{"formula": "NbS2", "sg": "R3m", "case": "at 8 GPa", "xc": "GFN1-xTB (tight binding)", "cell volume per atom [Å³ per atom]": 14.4}
{"formula": "fluorite-type CoSi2", "xc": "PET-MAD-S 1.6 (machine-learned potential)", "cell volume per atom [Å³ per atom]": 12.5, "observed": "volume 12.87 Å³/atom (diffraction)"}
{"formula": "Sn2Cu3Ag3", "sg": "Amm2, No. 38", "case": "+2% biaxial strain in the (010) plane", "xc": "GGA-PBE", "cell volume per atom [Å³ per atom]": 17.5}
{"formula": "Zn2CdS3", "sg": "Imm2, No. 44", "case": "-0.5% biaxial strain in the (100) plane", "xc": "GGA-PBEsol", "cell volume per atom [Å³ per atom]": 21.1}
{"formula": "cubic ZrSrO3", "case": "at 5 GPa", "xc": "PET-OMat-S (machine-learned potential)", "cell volume per atom [Å³ per atom]": 14.1, "observed": "ZrSrO3 (Pnma) at ambient pressure: volume 13.79 Å³/atom (diffraction)"}
{"formula": "Pd2TaScGe2", "sg": "R3m, No. 160", "xc": "PET-OMat-S (machine-learned potential)", "cell volume per atom [Å³ per atom]": 18.8}
{"formula": "Cs", "sg": "Im-3m", "xc": "revPBE", "cell volume per atom [Å³ per atom]": 129.2, "observed": "volume 111.66 Å³/atom (78 K, diffraction)"}
{"formula": "ordered W0.75Mo0.25O3", "sg": "P4, No. 75", "xc": "GGA-PBEsol", "cell volume per atom [Å³ per atom]": 13.5}
{"formula": "CuPt-ordered In0.5Ga0.5P", "sg": "R3m, No. 160", "case": "at 4.5 GPa", "xc": "GFN1-xTB (tight binding)", "cell volume per atom [Å³ per atom]": 22.8}
{"formula": "Ti2Fe4SnC", "sg": "P4/mmm", "case": "-3.6% biaxial strain in the (100) plane", "xc": "r²SCAN", "cell volume per atom [Å³ per atom]": 11.1}
{"formula": "ordered PbS0.25Te0.75", "sg": "Pm, No. 6", "xc": "SevenNet-l3i5 (machine-learned potential)", "cell volume per atom [Å³ per atom]": 33.8}
{"formula": "Zr2RhGa", "sg": "Pmmm", "xc": "PET-OMat-S (machine-learned potential)", "remark": "doubtful: it relaxed to a cell whose proportions differ from the given one's by over 8%", "cell volume per atom [Å³ per atom]": 18.4}